First-principles data

Within r2SCAN, AlN (+4.5% (0001) biaxial strain) is found to have a calculated band gap of 3.99 eV. When unstrained AlN (adamantine, P63mc) is measured, the band gap is 6.2 eV (300 K). Na2Se [Fm-3m] (in the Na2S lattice) was studied in HSE06, where its calculated band gap equals 3.43 eV. zinc-blende CdS [F-43m] ((001) in-plane biaxial strain of -3.6%, no out-of-plane cell relaxation) was studied in GW (G0W0 from PBE), where its calculated band gap equals 2.08 eV. Measurements on unstrained CdS (sphalerite, F-43m) find a band gap of 2.42 eV (298 K). half-Heusler YPtSb was studied in PBEsol, where its calculated band gap equals 0.36 eV. Measurements on it find a band gap of 0.16 eV (high-temperature resistivity). AlBN2 [R3m] (+3% biaxial strain in the (0001) plane) was studied in GW (G0W0 from PBEsol), where its calculated band gap equals 4.47 eV. Within PBE, SrAl2 [Fd-3m] (in the LaAl2 lattice) is found to have a calculated band gap of 0.00 eV. Within LAK, Cu is found to have a calculated band gap of 0.00 eV. Measurements on it find a band gap of 0 eV (a metal, no gap). Within PBE, hexagonal Li3P [P63/mmc] is found to have a calculated band gap of 0.73 eV. Within LDA, antifluorite Be2C (+1.5% (001) biaxial strain) is found to have a calculated band gap of 0.95 eV. Within LAK, AuZnAs [F-43m] is found to have a calculated band gap of 0.00 eV. CuInTe2 [I-42d] (at 1.5 GPa) was studied in PBEsol0, where its calculated band gap equals 1.23 eV. In the lab, CuInTe2 (I-42d) at ambient pressure shows a band gap of 0.95 eV. Within r2SCAN, SrGaSnH [P3m1] (uniaxially strained by +4.5% along [0001], zero transverse strain) is found to have a calculated band gap of 0.66 eV.